cubic MgScAu<sub>2</sub> (Fm-3m, cubic) was studied in r2SCAN, where its average volume per atom equals 18 Å³ per atom. Within HSE06, cubic TiRu<sub>3</sub>C (Pm-3m, cubic) (keeping the ZrRu<sub>3</sub>C lattice) is found to have a DOS within ~0.2 eV of E<sub>F</sub> of 0.194 states/eV per atom. Within mBEEF, trigonal SnGe<sub>7</sub>Si<sub>4</sub> (P3m1, trigonal) (remark: doubtful: the cell isn't fully relaxed) is found to have a ΔE<sub>f</sub> of 0.1 eV per atom. Within PET-MAD-S 1.6 (machine-learned potential), tetragonal Hf<sub>2</sub>ZnGa (P4/mmm, tetragonal) is found to have a lowest Γ-point phonon frequency excluding acoustic modes (imaginary reported as negative) of 93.79 cm-1. tetragonal ordered Mg<sub>0.8</sub>Zn<sub>0.2</sub>S (I4/m, tetragonal) was studied in r2SCAN, where its ΔE<sub>f</sub> equals -1.5 eV per atom. cubic Ba<sub>2</sub>ZrFeO<sub>6</sub> (Fm-3m, cubic) was studied in PET-OMat-S (machine-learned potential) (remark: without LO-TO splitting), where its highest Γ-point phonon frequency equals 613 cm-1. Within HSE06, AuCrS2 (R-3m) (+2% biaxial strain in the (10-10) plane) is found to have an average volume per atom of 20 Å³ per atom. When unstrained AuCrS2 (R3m) is measured, the volume is 18.78 Å³/atom (diffraction). Within rev-vdW-DF2, Ba2Cu2O3 (C2/m) is found to have an average volume per atom of 21 Å³ per atom. monoclinic Hf<sub>2</sub>SnSSe<sub>5</sub> (Cm, monoclinic) (+3% [010] uniaxial strain) was studied in vdW-DF2, where its average volume per atom equals 29 Å³ per atom. orthorhombic tungstia (Pbcm, orthorhombic) (+1.5% [100] uniaxial strain) was studied in r²SCAN+SOC, where its energy relative to the unstrained structure equals 1.256 meV/atom and its stress along the uniaxial loading direction (positive for tension) equals 1.746 GPa. Within rSCAN, ScVF6 (Fm-3m) is found to have a spin polarization around the Fermi energy of 100 % and a largest local magnetic moment (spin contribution) of 1.830 μ_B. Within GW (G0W0@r²SCAN), monoclinic CaTl<sub>2</sub>I<sub>4</sub> (C2/m, monoclinic) (-1.2% [010] uniaxial strain) is found to have a computed direct band gap of 4.335 eV. hexagonal EuAuGe (P-6m2, hexagonal) was studied in HSE06 (remark: doubtful: differences from other cells or methods may come from unequal k-meshes, smearings or other settings; without LO-TO splitting), where its highest Γ-point phonon frequency equals 163 cm-1. Within EAM (force field), tetragonal AlZr<sub>2</sub>Ti (P4/mmm, tetragonal) is found to have a lowest Γ-point phonon frequency excluding acoustic modes (imaginary reported as negative) of 90.86 cm-1. Within BEEF-vdW, tetragonal BaCaBiF (P4/nmm, tetragonal) is found to have a m<sub>e</sub>* of 0.76 m_0. Within mBEEF, rocksalt cadmium monosulfide (uniaxially strained by +4.5% along [001], zero transverse strain) is found to have an energy relative to the unstrained structure of 11.71 meV/atom and a stress along the uniaxial loading direction (positive for tension) of 4.047 GPa.